Compound & Symmetry & Functional & Volume [Å³ per atom] & measured \\
\hline
Ca$_2$SbI & No. 166 & r2SCAN+rVV10 & 34.1 & - \\
MgMo$_3$Te$_4$ & No. 2 & r²SCAN & 25.3 & - \\
SrSi2O2 & P-3m1 & r²SCAN & 17.1 & - \\
Sc17TaMo2TcO36 & P1 & r²SCAN & 11.3 & - \\
CsSnAsTe & No. 31 & r2SCAN+rVV10 & 39.1 & - \\
Rh$_2$ZnTe & No. 225 & r2SCAN+rVV10 & 15.4 & - \\
Ag3F4 & R-3m & r2SCAN+rVV10 & 13.5 & - \\
GeS$_2$ & No. 43 & HSE06 & 28.9 & volume = 24.82 Å³/atom (diffraction) \\
SnMo$_2$O$_8$ & No. 163 & r2SCAN+rVV10 & 14.8 & - \\
Gd$_2$YHO$_3$ClF & No. 164 & r2SCAN+rVV10 & 15.6 & - \\
Ba$_2$TaVO$_6$ & No. 139 & PBE0 & 13.2 & - \\
CuBe$_3$AlO$_5$ & No. 186 & r2SCAN+U & 8.0 & - \\
Mg$_{21}$Ta$_{10}$N$_{30}$ & No. 1 & r²SCAN & 10.6 & - \\
CsSc$_8$Ge$_4$N$_3$ & No. 123 & r²SCAN & 20.6 & - \\
NiNb$_3$F$_{18}$ & No. 150 & r2SCAN+rVV10 & 12.7 & - \\
stannite Ag$_2$CdGeSe$_4$ & - & r²SCAN & 26.4 & - \\